HfIn<sub>2</sub>F<sub>6</sub> (No. 164) | HSE06+D3 | frequency of the highest optical mode at Γ calculated with the HSE06 hybrid functional, neglecting LO–TO splitting: 618 1/cm | strongest IR line intensity normalized to the sum of all IR intensities, calculated with HSE06: 55 % | HSE06 integrated intensity of the strongest infrared band: 2340 km/mol per formula unit | ΣI_IR/V (all modes, HSE06): 22.25 km/mol per Å³ | frequency ω of the mode with the highest IR intensity at the HSE06 level: 434 1/cm
LaAsTe (Pnma) | r²SCANh | enthalpy of formation: -1.6 eV atom⁻¹
Ca<sub>2</sub>PF (No. 59) | self-consistent phonons (a learned potential corrected by r²SCAN, on DFT's structure as the potential relaxed it when warm) | dynamical stabilization temperature (SCPH, r2SCAN-corrected potential): 0.0 K | anharmonicity score at 300 K for classical nuclei from SCPH with an r²SCAN-corrected ML potential: 0.24 | static frequency of the softest cell-doubling mode at 300 K (SCPH, r2SCAN-corrected potential): 55 1/cm | static frequency of the lowest Γ-point optical phonon at 300 K from SCPH with an r2SCAN-corrected potential: 97 1/cm | SCPH static frequency of the lowest Γ-point optical mode (if polar) at 300 K with an r2SCAN-corrected MLIP: 97 1/cm | minimum static SCPH frequency in the supercell at 300 K with a machine-learned potential corrected to r2SCAN: 55 1/cm
BeCd<sub>3</sub>Te<sub>4</sub> (No. 215) | r²SCAN0 | atomic volume: 31 Å³ per atom
alpha-manganese(II) telluride | r²SCAN | rigidity modulus: 25 GPa | Young's modulus of elasticity: 65 GPa [lab value: MnTe (F-43m): Young's modulus 34 GPa (film, nanoindentation on the)]
HoCsTe<sub>2</sub> (No. 166) | HSE (remark: 4f levels left out) | calculated band-gap energy: 1.9 eV
CsMo6Se7 (R-3) | r²SCAN | spin polarization P of the electric current (P < 0 for minority spin): 0.00 % | lowest intraband plasma frequency over all polarization directions: 0.38 eV | maximum directional plasma frequency ω<sub>p</sub>,max: 1.05 eV | bulk resistivity times mean free path, ρ<sub>0λ</sub>: 96.8 10⁻¹⁶ Ω m² | best-axis ρλ product: 71.4 10⁻¹⁶ Ω m² | resistivity–mean free path product along the least favorable axis: 335.4 10⁻¹⁶ Ω m²
TiMnBa<sub>2</sub>O<sub>5</sub> (No. 46), start: HSE06 | G0W0@HSE06 | G0W0 quasiparticle band gap with an HSE06 starting point: 2.79 eV | smallest same-spin direct gap from G0W0 on top of HSE06: 3.17 eV | splitting between majority- and minority-spin conduction band edges in HSE06-based G0W0: 0.00 eV | VBM exchange splitting ΔE<sub>ex</sub> (G₀W₀/HSE06): 0.00 eV
Ta<sub>3</sub>Ti<sub>5</sub>Ba<sub>3</sub>NaO<sub>21</sub> (No. 36) | r²SCAN | calculated density: 6.08 g/cm3 | decomposition energy (negative if stable): 26 meV per atom | crystal binding energy relative to isolated atoms: 6.72 eV atom⁻¹
alpha-lanthanum sesquisulfide, (101) face | r²SCAN | surface energy per unit area: 0.7 J/m²
FeSi-type OsSi (P213), (110) surface | r²SCAN | surface energy per unit area: 2.4 J/m²
spinel ZnIn2O4 (Fd-3m) | r²SCAN+rVV10 | rigidity modulus: 64 GPa | Young's modulus of elasticity: 169 GPa
In<sub>5</sub>Ag<sub>6</sub>Ca<sub>3</sub> (No. 71) | Meep, on r²SCAN | wire-grid polarisation extinction ratio for 365 nm light: 19.0 dB | WGP transmission T (λ = 365 nm): 64 %
MoHfN<sub>2</sub> (No. 187), (10-11) face | r²SCAN | surface energy per unit area: 1.9 J/m²
GaIn<sub>2</sub>Ba<sub>8</sub> (No. 12) | GGA-PBEsol | calculated density: 5.00 g/cm3 | decomposition energy (negative if stable): 14 meV per atom | DOS(E<sub>F</sub>): 0.95 per eV per atom
EuLu2O4 (Pnma) | r²SCAN | enthalpy of formation: -3.6 eV atom⁻¹
Bi<sub>3</sub>NaO<sub>4</sub>Cl<sub>2</sub> (No. 38), (001) face | r²SCAN+rVV10 | surface energy per unit area: 0.5 J/m²
Sc3PbS (Pnma) | r²SCAN | enthalpy of formation: -1.1 eV atom⁻¹
InNi<sub>2</sub>Sc (No. 225) | Meep, on r²SCAN | wire-grid polarisation extinction ratio for 365 nm light: 25.5 dB | WGP transmission T (λ = 365 nm): 65 %
AgZnGaSe3 (Cm) | r²SCAN | optical dielectric constant calculated with r2SCAN: 7.51
BaTeS<sub>3</sub> (No. 62) | strained cells' levels (r²SCAN, without spin-orbit coupling) | deformation potential Ξ of the conduction band: 1.2 eV
Ga<sub>2</sub>Co<sub>3</sub>Ti (No. 164) | r²SCAN | bulk modulus B: 176 GPa
CuAl3Sb2Se2 (P-4m2) | HSE06 with spin-orbit coupling where it matters, at 300 K | density of states effective mass for electrons m<sub>de</sub> with the HSE06 hybrid functional: 0.16 m_0
GaHfGe (No. 63), (021) face | r²SCAN | WF: 4.2 eV
CdNa<sub>4</sub>P<sub>2</sub> (No. 166) | HSE | calculated band-gap energy: 1.4 eV
SnNi<sub>5</sub>As<sub>2</sub> (No. 71) | the Boltzmann equation for a metal (r²SCAN, scaled by Ziman's formula, with PBEsol's spin-orbit correction) | phonon-limited resistivity at 77 K from the Ziman formula (r2SCAN, including any spin-orbit correction): 5.05 μΩ-cm
Gd2MoO6 (C2/c) | r²SCAN+U, with HSE06's ε∞ | static relative permittivity: 18
Zn<sub>3</sub>Sr<sub>2</sub>Ge (No. 25), wavelength: 633, thickness: 10 | r²SCAN | smallest principal plasma frequency ħω_p: 3.71 eV | intermediate principal plasma energy normalized to the largest: 0.99 | optical transmission window width above the lowest-energy plasmon: 0.00 eV | R(633 nm): 53 % | localised surface plasmon Q factor (−ε<sub>1</sub>/ε<sub>2</sub>) for 633 nm light: 0.48 | lightness L*: 76
Ni<sub>3</sub>TlO<sub>6</sub> (No. 12) | r²SCAN | rigidity modulus: 53 GPa | Young's modulus of elasticity: 139 GPa
In<sub>2</sub>AgSbTe<sub>2</sub> (No. 119), temperature: 100 | Boltzmann equation in the hybrid HSE06 | average lattice thermal conductivity at 100 K from the Boltzmann transport equation (HSE06): 12.10 W/m-K | lattice thermal conductivity along the least conductive direction at 100 K (BTE, HSE06): 8.23 W/m-K | κ<sub>ph</sub> anisotropy ratio (max/min, 100 K, HSE06-BTE): 1.70 | HSE06 mean relative line width of the phonon modes at 100 K from the Peierls-Boltzmann equation: 0.83 % | κ<sub>C</sub>/(κ<sub>P</sub> + κ<sub>C</sub>) at 100 K (phonon BTE, HSE06): 0.25 %
SnInAgSe<sub>4</sub> (No. 82) | HSE06+D3 | enthalpy of formation: -0.5 eV atom⁻¹
GaFeY<sub>2</sub>O<sub>6</sub> (No. 14), (111) face | r²SCAN+U | surface energy per unit area: 1.4 J/m²